[PET-MAD-S 1.6 (machine-learned potential)] hexagonal MoP [P-6m2, No. 187] (remark: without LO-TO splitting): maximum zone-center phonon frequency (no LO-TO splitting) = 370 cm⁻¹ [measured: highest zone-centre phonon = 409 cm⁻¹ (single crystal, Raman at room temperature)]
[PET-OMat-S (machine-learned potential)] monoclinic IrRu3Si4 [Pm, No. 6] (remark: without LO-TO splitting): maximum zone-center phonon frequency (no LO-TO splitting) = 427 cm⁻¹
[GGA-PBEsol] orthorhombic Al2AsIn2Sb3 [Pmm2, No. 25], -0.8% biaxial strain in the (100) plane (remark: without LO-TO splitting): maximum zone-center phonon frequency (no LO-TO splitting) = 325 cm⁻¹
[rigid-ion Morse (force field)] Ruddlesden-Popper O4Sr2Ti [I4/mmm, No. 139] (remark: without LO-TO splitting): maximum zone-center phonon frequency (no LO-TO splitting) = 691 cm⁻¹ [measured: highest zone-centre phonon = 578 cm⁻¹ (powder, Raman)]
[PET-MAD-S 1.6 (machine-learned potential)] Zr2Pb4C3Ge3 [P3m1] (remark: doubtful: it relaxed to a cell whose proportions differ from the given one's by over 8%; without LO-TO splitting): maximum zone-center phonon frequency (no LO-TO splitting) = 629 cm⁻¹
[PET-MAD-S 1.6 (machine-learned potential)] W4MoN5 [P-6m2] (remark: without LO-TO splitting): maximum zone-center phonon frequency (no LO-TO splitting) = 500 cm⁻¹
[PET-OMat-S+D3(BJ) (machine-learned potential)] trigonal AsGaInP [P3m1, No. 156], -0.5% biaxial strain in the (11-20) plane (remark: without LO-TO splitting): maximum zone-center phonon frequency (no LO-TO splitting) = 343 cm⁻¹
[DFT-LDA] trigonal ClPZr [P3m1, No. 156], -1.2% biaxial strain in the (0001) plane (remark: without LO-TO splitting): maximum zone-center phonon frequency (no LO-TO splitting) = 370 cm⁻¹
[MACE-MPA-0 (machine-learned potential)] cubic N4Nb3Ta [Pm-3m, No. 221] (remark: without LO-TO splitting): maximum zone-center phonon frequency (no LO-TO splitting) = 412 cm⁻¹
[r²SCAN] HfSe2, 2D slab, +1.6% biaxial strain in its plane (remark: without LO-TO splitting): maximum zone-center phonon frequency (no LO-TO splitting) = 223 cm⁻¹
[PBE+D3(BJ)] hexagonal AlBNP [P-6m2, No. 187], +1.5% biaxial strain in the (0001) plane (remark: without LO-TO splitting): maximum zone-center phonon frequency (no LO-TO splitting) = 967 cm⁻¹
[PBE+D3(BJ)] Ti2CO2 [I-4m2] (remark: without LO-TO splitting): maximum zone-center phonon frequency (no LO-TO splitting) = 723 cm⁻¹
[PBE+D3(BJ)] orthorhombic CO4Si [Cmmm, No. 65] (remark: without LO-TO splitting): maximum zone-center phonon frequency (no LO-TO splitting) = 994 cm⁻¹
[GGA-PBEsol] tetragonal Pt2Si [I4/mmm, No. 139], +3.6% biaxial strain in the (110) plane, other dimensions held (remark: without LO-TO splitting): maximum zone-center phonon frequency (no LO-TO splitting) = 286 cm⁻¹
[PET-OMAD-S (machine-learned potential)] monoclinic C8Si7Zr [Pm, No. 6] (remark: without LO-TO splitting): maximum zone-center phonon frequency (no LO-TO splitting) = 884 cm⁻¹
[MACE-MPA-0 (machine-learned potential)] tetragonal CaSiV [P4/nmm, No. 129] (remark: without LO-TO splitting): maximum zone-center phonon frequency (no LO-TO splitting) = 267 cm⁻¹